{"formula": "NbMn2Al", "sg": "Fm-3m", "case": "ferromagnetic", "xc": "r²SCAN+rVV10", "remark": "doubtful: it includes the strain energy of another functional's geometry", "heat of formation [eV atom⁻¹]": -0.20}
{"formula": "spinel CdAl2O4", "xc": "DFT (PBEsol)", "cell volume per atom [A^3/atom]": 10.6}
{"formula": "MnBN2", "sg": "P-6m2", "xc": "DFT (PBE)", "density of states at the Fermi level [states/eV per atom]": 0.164, "⟨v_F⟩ [10⁵ m/s]": 0.818}
{"formula": "CoAl", "sg": "P213", "xc": "PET-OMAD-S (machine-learned potential)", "cell volume per atom [A^3/atom]": 11.7}
{"formula": "VS2", "case": "atomically thin sheet", "xc": "WC", "work function Φ [eV]": 6.07}
{"formula": "Fe3GaB", "sg": "Pm-3m", "case": "at the lattice parameters of Fe3GaN", "xc": "DFT (r2SCAN)", "magnetic moment per atom [μB/atom]": 1.11}
{"formula": "InGaO3", "sg": "R32", "case": "-1% biaxial strain in the (0001) plane", "xc": "DFT (PBEsol)", "lattice parameter a [Å]": 5.231, "c-axis length [Å]": 14.05, "mass density [g/cc]": 6.959, "average distance from each atom to its closest neighbor [Å]": 2.023, "shortest In nearest-neighbour distance [Å]": 2.081, "longest In–X distance (X = first-shell neighbor) [Å]": 2.264}
{"formula": "Ga2NCl", "case": "atomically thin sheet", "xc": "DFT (PBE)", "ionization energy [eV]": 5.72}
{"formula": "Cs3ZnBr5", "sg": "I4/mcm", "case": "(001) biaxial strain, ε = -1.5%", "xc": "HSE06@PBE", "calculated direct band gap [eV]": 4.942}
{"formula": "Na2MnCl4", "sg": "Pbam", "xc": "DFT (PBE)", "lattice parameter a [Å]": 6.967, "b [Å]": 12.05, "c-axis length [Å]": 3.872, "mass density [g/cc]": 2.480, "average distance from each atom to its closest neighbor [Å]": 2.621, "shortest Mn nearest-neighbour distance [Å]": 2.498, "experiment": "a = 6.93, b = 11.86, c = 3.86 Å (diffraction, on the paper's own axes), density 2.53 g/cm³ (Sr2PbO4 type, single crystal, flotation in toluene)"}
{"formula": "ordered In0.5Al0.5Sb", "sg": "P3m1", "case": "-1% axial strain in the [11-20] direction", "xc": "GW (G0W0@PBE)", "calculated direct band gap [eV]": 0.904}
{"formula": "Li2TaNbO6", "sg": "R-3", "xc": "DFT (PBE)", "electron band mass [m₀]": 0.63}